crystal, symmetry, case, functional, remark, result, experiment
rhombohedral CGe6Pb3, R3m, -, PBEsol, -, E_f 0.38 eV/atom, -
monoclinic SeSnTe, P2_1/m, -, optB88-vdW, -, DOS near E_F (about ±0.2 eV) 0.167 states/eV per atom, -
triclinic C3S8, P-1, under 1 GPa pressure, HSE06+D3, -, V/N 20.2 Å³ per atom, C3S8 (P-1) at ambient pressure: volume = 20.98 Å³/atom (diffraction)
orthorhombic Fe3Mn2Pd3, Pmmm, "biaxial ε_∥ = -0.8%, (001) plane", r²SCAN, not the ground state, DOS near E_F (about ±0.2 eV) 0.558 states/eV per atom; degree of spin polarisation around E_F -55.45 %; maximum atom-resolved spin moment 3.964 μ_B; energy relative to the unstrained structure 1.294 meV/atom; mean biaxial stress (tension positive) -1.755 GPa, -